Calculated properties

Compound  Space group  Case  Method  Result  expt.
intermetallic MnFe<sub>2</sub>Ni<sub>2</sub>  #123  -1.5% uniaxial strain along [001]  PET-OMat-S (machine-learned potential)  strain energy E<sub>s</sub> 1.092 meV atom⁻¹; axial stress under uniaxial loading (tensile positive) -2.039 GPa  -
cubic barium tin oxide  #221  -  DFT (PBE)  V/N 14.5 Å3/atom  volume 13.87 Å³/atom (diffraction)
Zr3CN  R-3  -1% biaxial strain in the (0001) plane  PW91  DOS near E<sub>F</sub> (about ±0.2 eV) 0.717 states/eV per atom  -
ordered In0.5Ga0.5AlO3  R3, no. 146  ordered R3 structure with 88% unlike-atom pairs  DFT (PBEsol)  energy relative to the R3 ordering with 25% unlike pairs 11.79 meV atom⁻¹  -